formula; symmetry; system; functional; volume per atom [Å^3/atom]; lab value
kesterite-type Cu2ZnGeTe4; -; uniaxial strain ε = +2% along [100]; SevenNet-l3i5 (machine-learned potential); 28.1; -
CuBiZrS4; Imma, #74; at 2 GPa; DFT-r2SCAN; 21.7; -
Ga4Al4TeSe7; P3m1, #156; uniaxial strain ε = -2% along [11-20]; r2SCAN+D3(BJ); 25.1; -
Mg2Sc2Cu; I4/mmm; -; r2SCAN+rVV10; 20.5; -
LaLuH4; P4/nmm, #129; SL with (m, n) = (2, 2); PET-OMat-S (machine-learned potential); 12.6; -
Y3Ir2Pd; P4/mmm; -; DFT-PBEsol; 19.8; -
KAgO2; C2/c, #15; under biaxial strain of +0.5% in the (001) plane; AM05; 20.3; -
Na3TaSe2Po2; Fmm2; -; DFT-PBEsol; 29.5; -
Sr6ZrO8; Fm-3m, #225; uniaxial strain ε = +1.5% along [111]; rigid-ion Morse (force field); 17.8; -
Mg2Y3Li; P4/mmm, #123; -; DFT-HSE06; 27.4; -
lanthanum oxyorthosilicate; I41/amd, #141; -; PET-MAD-S 1.6 (machine-learned potential); 17.1; -
HfZrAg; I4mm, #107; -; r2SCAN+SOC; 20.9; -
CaMnSe2O8; C2/m; -; LDA+U; 13.2; -
RhAl; Cmme; -; WC; 13.9; -
LiScPt; P21/m, #11; -; DFT-PBEsol; 16.6; -
TaNi; P4/nmm, #129; -; DFT-PBEsol; 14.1; -
AuGaSn; F-43m, #216; -; r2SCAN+rVV10; 21.7; -
CdSc2ZrO; P4/mmm, #123; -; MACE-MPA-0 (machine-learned potential); 17.7; -
CoNiAgIr; Pmm2, #25; -; DFT-PBEsol; 13.2; -
Hf2Sn2Se5S3; Cm, #8; -; PET-OMat-S+D3(BJ) (machine-learned potential); 24.2; -
Pb3Ge5; Amm2, #38; -; DFT (LDA); 27.3; -
β1-Cu3Al; Fm-3m, #225; -; mBEEF; 12.0; -
SrCaCuAl; Cm, #8; -; HSE12; 32.5; -
MgGa2Se3Te; P1, #1; uniaxial strain ε = +0.75% along [010]; SCAN+rVV10; 26.9; -
Cs2KMoBrF5; I4mm, #107; under biaxial strain of -3% in the (001) plane; r2SCAN+D3(BJ)-ATM; 23.1; -
CrB-type zirconium monosilicide; -; -; PET-OMat-S (machine-learned potential); 17.7; volume 17.49 Å³/atom (diffraction)
BaO; P42/mnm; -; WC; 26.0; -
Si4C3Ge; Pmm2, #25; -; rev-vdW-DF2; 12.5; -
Ga2AlN3; P3m1; +1.5% uniaxial strain along [0001]; DFT-PBEsol; 11.2; -
Hf6Ga2C; P4/mmm, #123; -; DFT-PBEsol; 18.2; -
WPtNi2; I-4m2, #119; -; PET-OMat-S (machine-learned potential); 13.1; -
Ga5Sb2As3; I-4m2; -; DFT (LDA); 24.4; -